| formula | space group | method | static εr | expt. |
|---|---|---|---|---|
| NbTiSbO6 | P-1, triclinic | r²SCAN | 45.8 | - |
| HgAgPS4 | Pc, monoclinic | r²SCAN | 13.2 | - |
| tetragonal scheelite bismuth vanadate | - | r²SCAN | 74.7 | BiVO4 (monoclinic scheelite): static permittivity 68 (ceramic, at microwave frequency) |
| Gd3WO9B | P6_3, hexagonal | r²SCAN and HSE06 | 15.6 | - |
| orthorhombic lanthanum tantalate | - | r²SCAN | 47.7 | LaTaO4 (monoclinic P21/c): static permittivity 21.2 (ceramic, 300 K, infrared reflectivity fit) |
| ScLu15O24 | C2, monoclinic | r²SCAN | 13.0 | - |
| sillimanite-type lithium zinc fluorosulfate | - | r²SCAN | 8.1 | - |
| GaLiCl3 | Pnma, orthorhombic | r²SCAN | 9.0 | - |
| Na2Te | Fm-3m | r²SCAN and r²SCAN+rVV10 | 6.7 | - |
| chopinite magnesium phosphate | P2_1/c, monoclinic | r²SCAN | 5.9 | static permittivity 5.9 (polycrystal, 96.51% dense, dielectric measurement at 1 MHz) |
| RuCrSr4O8 | Cmmm, orthorhombic | r²SCAN+U and HSE06 | 16.4 | - |
| NbSe2Cl2 | P-1, triclinic | r²SCAN and r²SCAN+rVV10 | 7.0 | - |
| GeTa2O6 | Cc, monoclinic | r²SCAN | 32.4 | - |
| defect chalcopyrite mercury indium selenide | - | r²SCAN and r²SCAN+rVV10 | 12.6 | - |
| GdBaCl5 | C2/c, monoclinic | r²SCAN+rVV10 and HSE06 | 12.4 | - |
| Sn2B2O5 | P1, triclinic | r²SCAN | 13.3 | - |
| ordered Hg0.5Zn0.5Se | Pmn2_1, orthorhombic | r²SCAN and r²SCAN+rVV10 | 14.9 | - |
| cesium hydroxide | Pnma, orthorhombic | r²SCAN | 11.6 | - |
| MgTeO4 | P2/c | r²SCAN | 9.7 | - |
| SrAl2P2O8F2 | P2_12_12_1, orthorhombic | r²SCAN | 7.9 | - |
| NbIrSe4 | Cm | r²SCAN and r²SCAN+rVV10 | 20.9 | - |
| Mg2Ca7N6 | C2/m, monoclinic | r²SCAN | 20.2 | - |
| SnY2CaO6 | R3, rhombohedral | r²SCAN | 12.6 | - |
| Al2ZnSeS3 | P1, triclinic | r²SCAN | 7.7 | - |